{"compound": "zinc selenite (ZnSeO3)", "space_group": "Pnma", "system": "O(i) center", "method": "HSE06", "remark": "further charges may be stable", "transition level above valence band (0/-2) [eV]": 2.97, "transition level below conduction band (0/-2) [eV]": 2.20}
{"compound": "La3Mo4O16F", "space_group": "P-1", "system": "Nb(Mo) center, Wyckoff site 2i, x = 0.31, y = 0.09, z = 0.01", "method": "HSE06", "transition level above valence band (0/-1) [eV]": 1.22, "transition level below conduction band (0/-1) [eV]": 3.87}
{"compound": "La(CN2)Cl", "space_group": "P21/m", "system": "Cl(i) center, μ_i fixed by the host's decomposition phases", "method": "r²SCAN with HSE06 band edges", "remark": "further charges may be stable", "formation energy with Fermi level at valence band top (charge +1) [eV]": 4.38, "formation energy with Fermi level at valence band top (charge -1) [eV]": 7.20}
{"compound": "InSbSe", "space_group": "Pm", "system": "Cl(Se) center, Wyckoff position 1b at (0.08, 0.5, 0.81), most favourable chemical potential limit for the defect", "method": "r²SCAN+rVV10 with HSE06 band edges", "formation energy with Fermi level at valence band top (charge +1) [eV]": 0.16, "formation energy with Fermi level at valence band top (charge 0) [eV]": 1.40, "formation energy with Fermi level at valence band top (charge -1) [eV]": 2.18}
{"compound": "silicon (Si)", "system": "Si(i)-Sb(Si) complex", "method": "r²SCAN", "transition level above valence band (+3/+2) [eV]": -0.02}
{"compound": "calcium thiogallate (CaGa2S4)", "space_group": "Fddd", "system": "Ga(i) center", "method": "r²SCAN with HSE06 band edges", "zero phonon line (hole capture at charge -1) [eV]": 2.65, "relaxation energy (hole capture at charge -1) [eV]": 0.52, "mean phonon energy (hole capture at charge -1) [meV]": 32, "lower bound on the Huang Rhys factor (hole capture at charge -1)": 16.4, "classical barrier to nonradiative capture (hole capture at charge -1) [eV]": 2.19, "emission peak if radiative (hole capture at charge -1) [eV]": 2.14}
{"compound": "delafossite AgInO2", "space_group": "R-3m", "system": "(01-15) surface, ending in half a plane of Ag over O, from the bulk band edges", "method": "HSE06", "electron affinity [eV]": 4.12}
{"compound": "AgZnPS4", "space_group": "Pna21", "system": "v(Ag) center", "method": "r²SCAN with HSE06 band edges", "remark": "further charges may be stable", "unpaired electrons (charge +1)": 0.00, "unpaired electrons (charge 0)": 1, "unpaired electrons (charge -1)": 0.00}
{"compound": "zircon-type hafnium orthosilicate", "system": "H(i)-v(O) complex", "method": "HSE06", "remark": "the atom fills the vacancy", "binding energy (positive if they attract) (Fermi level at mid-gap) [eV]": 2.08}
{"compound": "B-Ta2O5", "space_group": "C2/c", "system": "O vacancy, site 8f at 0.11 0.45 0.97", "method": "r²SCAN with HSE06 band edges", "remark": "further charges may be stable", "zero phonon line (hole capture at charge +1) [eV]": 3.84, "relaxation energy (hole capture at charge +1) [eV]": 0.99, "mean phonon energy (hole capture at charge +1) [meV]": 74, "lower bound on the Huang Rhys factor (hole capture at charge +1)": 13.5, "classical barrier to nonradiative capture (hole capture at charge +1) [eV]": 2.05, "emission peak if radiative (hole capture at charge +1) [eV]": 2.85}
{"compound": "stannic oxide (SnO2)", "space_group": "Pbcn", "system": "(110)-oriented surface, outermost layer O, subsurface Sn, O and O, from the bulk band edges", "method": "r²SCAN", "ionization energy [eV]": 7.81, "measured": "SnO2 (rutile, P42/mnm): ionisation energy = 8.5 eV"}
{"compound": "Be2GeSiP4", "space_group": "I-4", "system": "O(P) center, in the growth limit that most favours this defect", "method": "r²SCAN with HSE06 band edges", "formation energy with Fermi level at valence band top (charge +1) [eV]": 2.62, "formation energy with Fermi level at valence band top (charge 0) [eV]": 3.20, "formation energy with Fermi level at valence band top (charge -1) [eV]": 4.35, "formation energy with Fermi level at valence band top (charge -2) [eV]": 6.92}
{"compound": "molybdenum sulfide selenide (MoSeS)", "space_group": "P-6m2", "system": "Nb(Mo) center, position 1a, x/a = 0, y/b = 0, z/c = 0", "method": "r²SCAN+rVV10 with HSE06 band edges", "remark": "further charges may be stable", "transition level above valence band (0/-1) [eV]": 0.08, "transition level below conduction band (0/-1) [eV]": 0.91}
{"compound": "barium gallium oxide (Ba3Ga4O9)", "space_group": "P-1", "system": "(010)-oriented surface, outermost layer O, subsurface 2 Ga, from the bulk band edges", "method": "HSE06", "ionization energy [eV]": 6.79}
{"compound": "Sr2InTaO6", "space_group": "P21/c", "system": "Ti on Ta's site", "method": "r²SCAN with HSE06 band edges", "remark": "further charges may be stable", "emission width at 300 K (electron capture at charge 0) [eV]": 0.63}
{"compound": "Na3LiP2O7", "space_group": "C2221", "system": "(110) surface, ending in Na over O (out of LiO), Li (out of LiO), O and NaPO", "method": "r²SCAN", "filled surface states above valence top [eV]": 0.38, "empty surface states below conduction bottom [eV]": 0.77, "tensile surface stress averaged over directions [N/m]": -0.4}
{"compound": "Zn4OS3", "space_group": "P-43m", "system": "(100)-oriented surface, outermost layer a half layer of Zn, subsurface OS, from the bulk band edges", "method": "r²SCAN", "electron affinity [eV]": 4.08}
{"compound": "barium aluminum oxide (BaAl4O7)", "space_group": "Pmn21", "system": "Ti(Al) center, on the 4b lattice site at 0.12, 0.68, 0.48", "method": "r²SCAN with HSE06 band edges", "transition level above valence band (+1/0) [eV]": 4.93, "transition level below conduction band (+1/0) [eV]": 1.13, "transition level above valence band (0/-1) [eV]": 5.90, "transition level below conduction band (0/-1) [eV]": 0.16}
{"compound": "C12H8Cl2N4Ni", "space_group": "P21/c", "system": "(001)-oriented surface, outermost layer N, subsurface C, from the bulk band edges", "method": "r²SCAN+rVV10", "ionization energy [eV]": 6.91}
{"compound": "neodymium copper germanide (Nd3Cu4Ge4)", "space_group": "Immm", "system": "(001)-oriented surface, outermost layer NdGe2, subsurface Nd and, on the other side, outermost layer Nd, subsurface 2 Cu", "method": "r²SCAN", "mean surface energy [J/m²]": 1.42, "mean tensile surface stress averaged over directions [N/m]": 1.5}
{"compound": "gadolinium iron boride (GdFe4B)", "space_group": "P6/mmm", "system": "(10-10)-oriented surface, outermost layer Gd2Fe2, subsurface FeB and, on the other side, outermost layer FeB, subsurface 4 Fe", "method": "r²SCAN", "mean surface energy [J/m²]": 2.09, "mean tensile surface stress averaged over directions [N/m]": 1.5}
{"compound": "tetradymite-type Sb2Te2Se", "space_group": "R-3m", "system": "(01-111) surface, ending in Te over Sb", "method": "r²SCAN+rVV10", "outer atoms move out from slab middle (Te) [Å]": -0.05}
{"compound": "anorthite (CAS2)", "space_group": "P-1", "system": "B(Si) center, Wyckoff site 2i, x = 0.4, y = 0.76, z = 0.45", "method": "r²SCAN with HSE06 band edges", "remark": "further charges may be stable", "unpaired electrons (charge 0)": 1, "unpaired electrons (charge -1)": 0.00}
{"compound": "molybdenum sulfide (Mo3S4)", "space_group": "P-1", "system": "v(Mo)^0 center, 2i site at (0.29, 0.5, 0.01), Mo-rich conditions", "method": "r²SCAN", "unrelaxed formation energy [eV]": 0.38, "change of net moment [μB]": 1.3}